With AM05, we obtain for As substituting for O in rutile SnO2 (P42/mnm) (6.25% As) a net spin magnetization integrated over the cell of 0.926 μB and a largest atomic spin magnetic moment of 0.346 μB.
Calculations on the (110) surface of KLiZnO2 (potassium lithium zinc oxide) (C2/m, No. 12) (9.4 Å slab) with HSE yield a calculated band gap of 3.06 eV.
Calculations on the (001) surface of K2TlBr3 (potassium thallium bromide) (Immm, No. 71) (20.9 Å slab) with LAK yield a calculated smallest direct gap of 4.101 eV.
Calculations on Y4BSe2S (Cmmm, No. 65) with HSEsol yield a bulk elastic modulus of 88 GPa.
With r²SCAN, we obtain for the (001) surface of BaSn2O3 (barium tin oxide) (Imma, No. 74) (15.4 Å slab) an E_vac − E_VBM of 4.46 eV.
Calculations on Ca2Ni3GaSi4 (calcium nickel gallium silicide) (C222, No. 21) with HSE12s yield a N(E) within ~0.4 eV of EF of 0.296 states/eV per atom.
Calculations on a neutral silicon antisite on the tin site (Si_Sn) in SnGeSi12 (R3m, No. 160) (56 atoms per supercell) with r²SCAN yield an average nearest-neighbor outward relaxation at the defect site of -0.163 Å and a largest displacement magnitude among host-lattice atoms of 0.196 Å.
Calculations on vanadium at the hafnium position in HfTe5 (hafnium pentatelluride) (Cmcm, No. 63) (sublattice concentration 1/6) with rMGGAC (remark: doubtful: the moment doesn't fit the electron count, so bands are partly filled on this k-mesh) yield a net spin magnetization integrated over the cell of 1.258 μB and a largest atomic spin magnetic moment of 1.778 μB.
With HISS, we obtain for Mg substituting for Ge in rutile GeO2 (P42/mnm) (1 in 8) a calculated widest DOS gap near the Fermi level EF of 3.608 eV, a net spin magnetization integrated over the cell of 2 μB and a largest atomic spin magnetic moment of 0.329 μB. Experiment gives undoped GeO2 (rutile, P42/mnm) a band gap of 4.68 eV (10 K, optical absorption).
With SevenNet-l3i5 (machine-learned potential), we obtain for the (001) surface of Zr-Ag-Zn compound Zr2Ag4Zn3 (Fmmm, No. 69) (6.7 Å slab) a surface energy γ of 0.82 J/m².
Calculations on germanium at the silicon position (Ge_Si) (site 3 of 3) in Ti13Si3 (titanium silicide) (Pmm2, No. 25) (sublattice concentration 1/6) with HSE yield a N(E) within ~0.4 eV of EF of 0.642 states/eV per atom.
With HSE06@PBE, we obtain for a free-standing 2D crystal of WSTe (P63mc, No. 186) (N = 2 layers) (remark: doubtful) an E_vac − E_VBM of 3.34 eV.
With r²SCAN+D3(BJ), we obtain for ZrVSe4 (P2/m) a mean atomic volume of 22.7 Å3/atom.
Calculations on the MgPb2S2Se (11-20) surface (P3m1, No. 156) (4.1 Å slab) with EV93 yield an E_vac − E_CBM of 2.26 eV.
Calculations on gold at the magnesium position (Au_Mg) in MgZn3SSe3 (Cm, No. 8) (sublattice concentration 1/4) with rev-vdW-DF2 (remark: doubtful: it includes the strain energy of another functional's geometry) yield a substitutional energy of 3.73 eV.
Calculations on LaAuS2 (lanthanum gold sulfide) (C2/m, No. 12) with r²SCAN yield a cell parameter a of 7.546 Å, a lattice parameter b of 4.602 Å, a lattice parameter c of 7.145 Å, a crystal density of 5.821 g/cm^3, a ⟨dNN⟩ of 2.444 Å and a conventional unit-cell parameter β of 113.1 °.
With r²SCAN, we obtain for the Sr-Au-In compound Sr2AuIn7 (Cmm2, No. 35) a N(E) within ~0.4 eV of EF of 0.286 states/eV per atom.
Calculations on the (100) surface of TiNbSb (P4/nmm) (8.8 Å film) with PET-OMat-S (machine-learned potential) yield a surface energy γ of 1.58 J/m².
With r²SCAN, we obtain for RhPd5Au3 (Imm2) a N(E) within ~0.4 eV of EF of 1.061 states/eV per atom, a spin polarisation in the vicinity of the Fermi level of -36.10 % and a largest atomic spin magnetic moment of 1.240 μB.
Calculations on GeSc2Te4 (I-4, No. 82) with HSE yield a calculated band gap of 0.90 eV.
With EAM (force field), we obtain for the (100) surface of Ag-Cu compound Ag2Cu3 (P4/nmm, No. 129) (11.5 Å slab) a surface energy γ of 1.19 J/m².
With GGA-PBEsol, we obtain for calcium at the vanadium position (Ca_V) in A15-type V3Ge (sublattice concentration 1/24) a substitutional energy of 3.16 eV.
With r²SCAN+rVV10, we obtain for oxygen at the nitrogen position (O_N) (site 1 of 7) in Zr3Ti3NbN7 (zirconium titanium niobium nitride) (Cm, No. 8) (sublattice concentration 1/21) a substitutional energy of -1.70 eV.
Calculations on Fe substituting for Rh (next to 12 Rh) in TaRh7 (Fm-3m) (1 in 28) with r²SCAN yield a substitutional energy of -0.26 eV.
Calculations on the cementite-type Cr3C (001) surface (8.9 Å slab) with r²SCAN+rVV10 yield a N(E) within ~0.2 eV of EF of 0.723 states/eV per atom.
Calculations on the (100) surface of ScHf2Si2 (scandium hafnium silicide) (P4/mbm, No. 127) (3.5 Å slab) with TM yield a work function Φ of 3.64 eV.
Calculations on the ordered LaP0.2Sb0.8 (001) surface (I4/mmm, No. 139) (15.9 Å slab) with HSEsol (remark: doubtful: it includes the strain energy of another functional's geometry) yield a surface energy γ of 0.59 J/m².
Calculations on Re8CrFeSi6 (I-42m) with r²SCAN+SOC yield a N(E) within ~0.4 eV of EF of 0.633 states/eV per atom, a largest atomic spin magnetic moment of 2.279 μB, a largest orbital moment magnitude on any atom of 0.082 μB and a mixing energy relative to Re4CrSi3 and Re4FeSi3 in the I4/mcm structure of -3.416 meV atom⁻¹.
With r²SCAN+SOC, we obtain for the Ru-Ir compound RuIr3 (Pm-3m, No. 221) a mean atomic volume of 14.0 Å3/atom.
With optB88-vdW, we obtain for the Mg-Zr-Fe-Rh compound Mg2ZrFeRh4 (P4/mmm, No. 123) a N(E) within ~0.4 eV of EF of 0.423 states/eV per atom, a spin polarisation in the vicinity of the Fermi level of -18.10 % and a largest atomic spin magnetic moment of 3.159 μB.
Calculations on a neutral Al vacancy in a sheet of CoAlCl6 (32-atom cell) with HSE (remark: doubtful: the cells may be in different spin or electronic states, so their differences needn't come from the stated change) yield an E_vac − E_VBM of 8.11 eV.
With LDA, we obtain for a neutral molybdenum vacancy (V_Mo) (site 2 of 4) in Mo4S2SeTe5 (P3m1, No. 156) (36-site supercell, all Δμ = 0 relative to the elemental phases) (remark: doubtful: it includes the strain energy of another functional's geometry) a formation energy E_f of 3.53 eV.